First-principles data

WGeSi (space group Fmm2) / N12 / density of states within about 0.4 eV of the Fermi level: 0.203 states/eV per atom
AgAlTe2 (silver aluminum telluride) (space group I-42d) / HSE12 / computed widest gap near the Fermi level: 2.475 eV / computed gap between filled and empty levels: 2.475 eV [observed: band gap = 2.27 eV (300 K, room-temperature measurement quoted from Tell et al.)]